{"compound": "triclinic NiIn14Ge6S28", "space_group": "P-1", "method": "r2SCANh", "remark": "the magnetic order is undecided", "largest site-resolved magnetic moment [μB]": 1.57, "saturation magnetization [T]": 0.02}
{"compound": "tetragonal Mg2FeCo5As2", "space_group": "P4/mbm", "method": "r²SCAN", "largest site-resolved magnetic moment [μB]": 3.02, "saturation magnetization [T]": 0.67, "magnitude of the spin polarization at the Fermi level [%]": 11, "FM stabilisation energy against the most favourable competing order [meV per magnetic atom]": 35}
{"compound": "orthorhombic vanadyl molybdate (VMoO5)", "space_group": "Pnma", "method": "r2SCANh", "remark": "the magnetic order is undecided", "largest site-resolved magnetic moment [μB]": 0.67, "saturation magnetization [T]": 0.13, "FM stabilisation energy against the most favourable competing order [meV per magnetic atom]": 0.0, "expt.": "VMoO5 (P4/n): ordered moment 0.41 μB (for V, 2 K, neutron powder diffraction)"}
{"compound": "monoclinic FeNi3", "space_group": "C2/m", "method": "r²SCAN", "largest site-resolved magnetic moment [μB]": 3.15, "saturation magnetization [T]": 1.40, "magnitude of the spin polarization at the Fermi level [%]": 51, "FM stabilisation energy against the most favourable competing order [meV per magnetic atom]": 50, "expt.": "FeNi3 (phase not stated): ordered moment 2.91 μB (for Fe); FeNi3 (Pm-3m): saturation magnetisation 1.265 T (300 K)"}
{"compound": "orthorhombic Ni2CrTh4N7", "space_group": "Immm", "method": "r2SCAN+rVV10", "largest site-resolved magnetic moment [μB]": 2.10, "saturation magnetization [T]": 0.01, "magnitude of the spin polarization at the Fermi level [%]": 0.00, "FM stabilisation energy against the most favourable competing order [meV per magnetic atom]": -92}
{"compound": "cubic nickel dinitrate (Ni(NO3)2)", "space_group": "Pa-3", "method": "r2SCAN+U+rVV10", "remark": "the magnetic order is undecided", "largest site-resolved magnetic moment [μB]": 1.72, "saturation magnetization [T]": 0.23, "FM stabilisation energy against the most favourable competing order [meV per magnetic atom]": 1}
{"compound": "orthorhombic CsZr8W60Bi8", "space_group": "Cmmm", "method": "r2SCAN+rVV10", "remark": "the magnetic order is undecided", "largest site-resolved magnetic moment [μB]": 0.57, "saturation magnetization [T]": 0.02, "magnitude of the spin polarization at the Fermi level [%]": 4, "FM stabilisation energy against the most favourable competing order [meV per magnetic atom]": 0.0}
{"compound": "orthorhombic Na2LiTi3C3", "space_group": "Cmcm", "method": "r²SCAN", "largest site-resolved magnetic moment [μB]": 0.42, "saturation magnetization [T]": 0.00, "FM stabilisation energy against the most favourable competing order [meV per magnetic atom]": -113}
{"compound": "LiNi8Ga3O16", "space_group": "P-4m2", "method": "r²SCAN", "remark": "the magnetic order is undecided", "largest site-resolved magnetic moment [μB]": 1.29, "saturation magnetization [T]": 0.09, "magnitude of the spin polarization at the Fermi level [%]": 93, "FM stabilisation energy against the most favourable competing order [meV per magnetic atom]": -1}
{"compound": "hexagonal TiFeSi", "space_group": "P-62m", "method": "r2SCAN+rVV10", "largest site-resolved magnetic moment [μB]": 1.97, "saturation magnetization [T]": 0.00, "magnitude of the spin polarization at the Fermi level [%]": 0.00}
{"compound": "rhombohedral Ni3Se8", "space_group": "R-3", "method": "r²SCAN", "remark": "the magnetic order is undecided", "largest site-resolved magnetic moment [μB]": 1.01, "saturation magnetization [T]": 0.05, "magnitude of the spin polarization at the Fermi level [%]": 40, "FM stabilisation energy against the most favourable competing order [meV per magnetic atom]": -45}
{"compound": "rhombohedral Na2VCl6", "space_group": "R-3", "method": "r2SCAN+rVV10", "largest site-resolved magnetic moment [μB]": 0.95, "saturation magnetization [T]": 0.06, "FM stabilisation energy against the most favourable competing order [meV per magnetic atom]": 1}